DFT results

Formula & Symmetry & Case & lab value & Functional & Remark & Result \\
\hline
C1 N4 Si3 & Pm & - & - & r²SCAN & - & average distance from C to its 4 nearest neighbors 1.655 Å; average distance from Si to its 4 nearest neighbors 1.839 Å \\
InAlBP3 & Cm & +2.4% uniaxial strain along [010], other dimensions held & - & PBEsol+D3 & - & E$_{strained}$ − E$_{unstrained}$ 5.167 meV atom⁻¹; stress along the uniaxial loading direction (positive for tension) 3.635 GPa \\
B2 Cd1 O4 & Cccm & -1.6% strain applied along the [100] axis & - & PBEsol & without LO-TO splitting & ω$_{max}$(Γ) 1251 1/cm \\
CaBi$_2$HfO$_6$ (calcium bismuth hafnium oxide) & R3 & (0001) plane strained biaxially by -1.2% & - & LDA & - & calculated E$_g$ 3.19 eV \\
famatinite Cu3SbS4 & I-42m & +2% uniaxial strain along [100] & - & HSE06 & - & E$_{strained}$ − E$_{unstrained}$ 1.249 meV atom⁻¹; stress along the uniaxial loading direction (positive for tension) 1.028 GPa \\
Mg3BN3 & P63/m & at 12 GPa & - & HSE06 & - & calculated lowest direct band-gap energy E$_{dir}$ 4.178 eV \\
ZnSnF$_6$ (zinc tin fluoride) & R-3 & (0001) plane strained biaxially by +3% & unstrained ZnSnF6 (R-3): volume 13.55 Å³/atom (diffraction) & PBEsol & - & volume 14.3 Å³ per atom \\
MgZnCdHgSe4 & I-4 & - & - & PBEsol & - & longitudinal sound velocity v$_l$ (polycrystalline) 3.663 km/s; v$_t$ (polycrystal) 1.741 km/s; elastic-constant Debye temperature T$_D$ 196.2 K \\
Cu2 Ga2 S1 Se1 Te2 & C2 & - & - & r2SCAN+D3(BJ)-ATM & - & formation energy -0.45 eV per atom \\
C1 Hf2 O1 & P4/mmm & - & - & r2SCAN+rVV10 & - & volume 11.8 Å³ per atom \\
TiMoN (titanium molybdenum nitride) & Imma & - & - & LDA & - & volume 11.6 Å³ per atom \\
KRb3Pt2H4 & P-4m2 & -0.8% uniaxial strain along [100] & - & AM05 & - & volume 26.4 Å³ per atom \\
ordered ScTe$_{0.5}$Se$_{1.5}$ & P-4m2 & lattice fixed to that of Y$_2$TeSe$_3$ & - & PBEsol & - & average DOS within approximately ±0.2 eV of the Fermi level 0.247 states/eV per atom \\
intermetallic AlCuZn$_2$ & P6$_3$/mmc & - & - & PBEsol & without LO-TO splitting & ω$_{max}$(Γ) 296 1/cm \\
Na$_2$LiTlI$_4$ (sodium lithium thallium iodide) & Cmmm & (010) plane strained biaxially by -0.5% & - & PBEsol & - & lowest zone-centre optic mode frequency (negative when imaginary) 31.10 1/cm; relative permittivity ε$_r$ (electronic contribution, averaged over directions) 4.463; directionally averaged long-wavelength refractive index 2.113 \\
Li2Ga & Cmcm & -2% uniaxial strain along [010] & - & LDA & - & calculated E$_g$ 0.00 eV \\
Br2 H5 N1 & Imm2 & - & - & LDA & without LO-TO splitting & ω$_{max}$(Γ) 3125 1/cm \\
intermetallic Ti$_2$Al$_3$ & P4/m & - & - & EAM (force field) & without LO-TO splitting & ω$_{max}$(Γ) 288 1/cm \\
MoFe2GaN & P4/mmm & - & - & r2SCAN+rVV10 & - & average DOS within approximately ±0.2 eV of the Fermi level 0.448 states/eV per atom; spin polarization near E$_F$ -83.70 %; maximum spin magnetic moment on a single atom 2.326 μ_B \\
Na2 O6 Se1 Si1 & R3 & - & - & r2SCAN+D3(BJ) & - & electron effective mass 0.68 m₀ \\
In4P2AsSb & P-42m & - & - & M08-HX & - & calculated lowest direct band-gap energy E$_{dir}$ 2.540 eV \\
Co4P4SeS3 & R3 & +1.2% biaxial strain in the (10-10) plane & - & MACE-MPA-0+D3(BJ) (machine-learned potential) & - & volume 13.7 Å³ per atom \\
P1 S2 Sc3 & Immm & - & - & PBEsol & - & average DOS within approximately ±0.2 eV of the Fermi level 0.418 states/eV per atom; G$_{VRH}$ 65.73 GPa; isotropic Young's modulus in the Voigt–Reuss–Hill (VRH) scheme 163.5 GPa; polycrystalline Poisson's ratio ν (Hill average) 0.244; longitudinal sound velocity v$_l$ (polycrystalline) 7.290 km/s; v$_t$ (polycrystal) 4.243 km/s \\
Fe$_6$Al$_3$VSi$_2$ (iron aluminum vanadium silicide) & Cmmm & - & - & HSE06 & - & longitudinal sound velocity v$_l$ (polycrystalline) 8.271 km/s; v$_t$ (polycrystal) 4.929 km/s; elastic-constant Debye temperature T$_D$ 735.1 K \\